First-principles data

* Ba₃LaLu₂ScO₉ (space group I4mm, No. 107): HSE06 a-axis lattice thermal conductivity at 300 K (BTE, HSE06) 2.48 W/m·K, κL along b at 300 K (BTE, HSE06) 2.48 W/m·K, HSE06 lattice thermal conductivity κ_lat in the c direction at 300 K from the phonon Boltzmann equation 1.21 W/m·K, κ-weighted median phonon MFP (HSE06, BTE, 300 K) 7.5 nm, directionally averaged lattice thermal conductivity κL of the isotopically pure crystal at 300 K from the HSE06 phonon BTE 2.06 W/m·K, four-phonon scattering fraction for heat-carrying phonons at 300 K (BTE, HSE06) 22.2 %
* alpha-PbO2-type GeO₂: HSE06 a-axis lattice thermal conductivity at 300 K (BTE, HSE06) 29.38 W/m·K, κL along b at 300 K (BTE, HSE06) 24.71 W/m·K, HSE06 lattice thermal conductivity κ_lat in the c direction at 300 K from the phonon Boltzmann equation 30.64 W/m·K, κ-weighted median phonon MFP (HSE06, BTE, 300 K) 73.2 nm, directionally averaged lattice thermal conductivity κL of the isotopically pure crystal at 300 K from the HSE06 phonon BTE 29.31 W/m·K, four-phonon scattering fraction for heat-carrying phonons at 300 K (BTE, HSE06) 1.7 % [measured: GeO2 (P42/mnm): thermal conductivity = 52.9 W/(m K) (film, 1100 nm, along c, 300 K, time-domain thermoreflectance)]
* MgNi₃O₄ (space group P4/mmm, No. 123): HSE06 (remark: without scattering by spins) a-axis lattice thermal conductivity at 300 K (BTE, HSE06) 36.37 W/m·K, κL along b at 300 K (BTE, HSE06) 36.37 W/m·K, HSE06 lattice thermal conductivity κ_lat in the c direction at 300 K from the phonon Boltzmann equation 28.94 W/m·K, directionally averaged lattice thermal conductivity κL of the isotopically pure crystal at 300 K from the HSE06 phonon BTE 34.89 W/m·K, HSE06 BTE lattice thermal conductivity κL in the best-conducting direction at 300 K 36.37 W/m·K
* tetragonal LaVO4 (space group I41/amd): HSE06 a-axis lattice thermal conductivity at 300 K (BTE, HSE06) 6.68 W/m·K, κL along b at 300 K (BTE, HSE06) 6.68 W/m·K, HSE06 lattice thermal conductivity κ_lat in the c direction at 300 K from the phonon Boltzmann equation 10.13 W/m·K, κ-weighted median phonon MFP (HSE06, BTE, 300 K) 37.7 nm, directionally averaged lattice thermal conductivity κL of the isotopically pure crystal at 300 K from the HSE06 phonon BTE 7.83 W/m·K, four-phonon scattering fraction for heat-carrying phonons at 300 K (BTE, HSE06) 6.9 %
* NdLuSc2O6 (space group Pmn21): HSE06 a-axis lattice thermal conductivity at 300 K (BTE, HSE06) 3.11 W/m·K, κL along b at 300 K (BTE, HSE06) 3.46 W/m·K, HSE06 lattice thermal conductivity κ_lat in the c direction at 300 K from the phonon Boltzmann equation 3.92 W/m·K, κ-weighted median phonon MFP (HSE06, BTE, 300 K) 54.1 nm, directionally averaged lattice thermal conductivity κL of the isotopically pure crystal at 300 K from the HSE06 phonon BTE 3.51 W/m·K, four-phonon scattering fraction for heat-carrying phonons at 300 K (BTE, HSE06) 11.0 %
* Ca₅P₈ (space group C2/m, No. 12): HSE06 a-axis lattice thermal conductivity at 300 K (BTE, HSE06) 4.21 W/m·K, κL along b at 300 K (BTE, HSE06) 4.07 W/m·K, HSE06 lattice thermal conductivity κ_lat in the c direction at 300 K from the phonon Boltzmann equation 4.97 W/m·K, κ-weighted median phonon MFP (HSE06, BTE, 300 K) 25.3 nm, directionally averaged lattice thermal conductivity κL of the isotopically pure crystal at 300 K from the HSE06 phonon BTE 4.57 W/m·K, four-phonon scattering fraction for heat-carrying phonons at 300 K (BTE, HSE06) 9.9 %
* ScAlN2 (space group Pmc21): HSE06 a-axis lattice thermal conductivity at 300 K (BTE, HSE06) 61.50 W/m·K, κL along b at 300 K (BTE, HSE06) 40.25 W/m·K, HSE06 lattice thermal conductivity κ_lat in the c direction at 300 K from the phonon Boltzmann equation 58.61 W/m·K, κ-weighted median phonon MFP (HSE06, BTE, 300 K) 79.5 nm, directionally averaged lattice thermal conductivity κL of the isotopically pure crystal at 300 K from the HSE06 phonon BTE 53.51 W/m·K, four-phonon scattering fraction for heat-carrying phonons at 300 K (BTE, HSE06) 3.0 %
* AgCdVO₄ (space group Pnma, No. 62): HSE06 a-axis lattice thermal conductivity at 300 K (BTE, HSE06) 1.24 W/m·K, κL along b at 300 K (BTE, HSE06) 1.34 W/m·K, HSE06 lattice thermal conductivity κ_lat in the c direction at 300 K from the phonon Boltzmann equation 1.01 W/m·K, κ-weighted median phonon MFP (HSE06, BTE, 300 K) 4.2 nm, directionally averaged lattice thermal conductivity κL of the isotopically pure crystal at 300 K from the HSE06 phonon BTE 1.20 W/m·K, four-phonon scattering fraction for heat-carrying phonons at 300 K (BTE, HSE06) 17.0 %
* LuCuO3 (space group Pnma): HSE06 a-axis lattice thermal conductivity at 300 K (BTE, HSE06) 4.02 W/m·K, κL along b at 300 K (BTE, HSE06) 9.67 W/m·K, HSE06 lattice thermal conductivity κ_lat in the c direction at 300 K from the phonon Boltzmann equation 5.51 W/m·K, κ-weighted median phonon MFP (HSE06, BTE, 300 K) 24.7 nm, directionally averaged lattice thermal conductivity κL of the isotopically pure crystal at 300 K from the HSE06 phonon BTE 6.45 W/m·K, four-phonon scattering fraction for heat-carrying phonons at 300 K (BTE, HSE06) 5.8 %
* ScMo2O6 (space group P21): HSE06 (remark: without scattering by spins) a-axis lattice thermal conductivity at 300 K (BTE, HSE06) 10.48 W/m·K, κL along b at 300 K (BTE, HSE06) 9.45 W/m·K, HSE06 lattice thermal conductivity κ_lat in the c direction at 300 K from the phonon Boltzmann equation 8.85 W/m·K, directionally averaged lattice thermal conductivity κL of the isotopically pure crystal at 300 K from the HSE06 phonon BTE 9.71 W/m·K, HSE06 BTE lattice thermal conductivity κL in the best-conducting direction at 300 K 10.69 W/m·K
* La₂ZnO₄ (space group Pnma, No. 62): HSE06 a-axis lattice thermal conductivity at 300 K (BTE, HSE06) 3.57 W/m·K, κL along b at 300 K (BTE, HSE06) 4.33 W/m·K, HSE06 lattice thermal conductivity κ_lat in the c direction at 300 K from the phonon Boltzmann equation 2.62 W/m·K, κ-weighted median phonon MFP (HSE06, BTE, 300 K) 54.0 nm, directionally averaged lattice thermal conductivity κL of the isotopically pure crystal at 300 K from the HSE06 phonon BTE 3.52 W/m·K, four-phonon scattering fraction for heat-carrying phonons at 300 K (BTE, HSE06) 7.4 %
* LaZn2PN4 (space group I-42m): HSE06 a-axis lattice thermal conductivity at 300 K (BTE, HSE06) 10.00 W/m·K, κL along b at 300 K (BTE, HSE06) 10.00 W/m·K, HSE06 lattice thermal conductivity κ_lat in the c direction at 300 K from the phonon Boltzmann equation 6.71 W/m·K, κ-weighted median phonon MFP (HSE06, BTE, 300 K) 71.4 nm, directionally averaged lattice thermal conductivity κL of the isotopically pure crystal at 300 K from the HSE06 phonon BTE 9.09 W/m·K, four-phonon scattering fraction for heat-carrying phonons at 300 K (BTE, HSE06) 5.5 %